DFT results

Experiment gives InTe (Fm-3m) a volume of 29.22 Å³/atom (diffraction). With PBE, we obtain for TlSe-type InTe a volume of 33.2 A^3/atom.
Calculations on ordered Mg0.6Zn0.4O (C2/m, #12) with PBEsol yield an enthalpy of formation of -2.22 eV per atom.
Calculations on the TaGaC2(11-20) surface (R3m, #160) (8.6-Å-thick slab) with SCAN yield a computed direct band gap of 0.879 eV.
Calculations on LaLuO3 (P21/m) with PBE (remark: without LO-TO splitting) yield a maximum zone-center phonon frequency (no LO-TO splitting) of 534 cm^-1.
Calculations on the chalcopyrite InCuSe2(110) surface (6.1-Å-thick slab) with LDA (remark: doubtful: it includes the strain energy of another functional's geometry) yield an E_surf of 0.50 J/m².
With vdW-DF-cx, we obtain for the CuLaSrO4(100) surface (I4mm, #107) (9.5-Å-thick slab) a work function of 3.93 eV.
With LDA, we obtain for a (110) film of CdAu2Ca (roughly 7 angstroms thick) (remark: doubtful) an electronic DOS in a window of about ±0.2 eV centered on the Fermi energy of 0.428 states/eV per atom.
With PET-OMat-S (machine-learned potential), we obtain for a neutral Se-on-Zn antisite (Se(Zn)) (site 5 of 5) in Zn5CdS4Se2 (P3m1, #156) (36-site supercell, all Δμ = 0 relative to the elemental phases) a defect formation enthalpy ΔH_f of 3.35 eV.
With PBE, we obtain for a sheet of NbSe2 (P63/mmc, #194) (3 monolayers) an electronic DOS in a window of about ±0.2 eV centered on the Fermi energy of 0.639 states/eV per atom.
In experiments on PtFe3 (Pm-3m), the ordered moment is 2.7 μB (for Fe). With rSCAN, we obtain for L12 PtFe3 (Pm-3m, #221) an electronic DOS in a window of about ±0.4 eV centered on the Fermi energy of 0.888 states/eV per atom, a near-E_F spin polarization of -70.94 % and a maximum spin magnetic moment on a single atom of 3.048 Bohr magnetons.
With r²SCAN, we obtain for Mo2WNb (Cmm2, #35) an electronic DOS in a window of about ±0.2 eV centered on the Fermi energy of 0.446 states/eV per atom and a mean Fermi speed of 7.236 10⁵ m/s.
With revPBE, we obtain for PdK2BrCl3 (Amm2, #38) a ΔE_mix vs. P4/mmm K2PdCl4 and P4/mmm K2PdBr4 of 0.452 meV/atom.
Calculations on TiO2 (P42/nmc, #137) with PBE yield a max. Γ phonon freq. (computed cell) of 740.8 cm^-1.
Calculations on a (101) film of NiRu (t_film ≈ 8 Å, surface ∥ parent {111}_cubic) with PBE yield an electronic DOS in a window of about ±0.2 eV centered on the Fermi energy of 1.493 states/eV per atom.
With PBE, we obtain for the neutral N vacancy (V(N)) in NbHfN2 (P3m1, #156) (36 atoms/cell) an average outward breathing displacement of the defect's nearest neighbours of 0.002 Å and a maximum displacement of a host atom from its unrelaxed position of 0.073 Å.
With PBEsol+D3, we obtain for MgZnSe2 (R3m) a stiffness matrix element C13 of 40.87 GPa, a stiffness matrix element C33 of 97.74 GPa and a stiffness matrix element C44 of 14.14 GPa.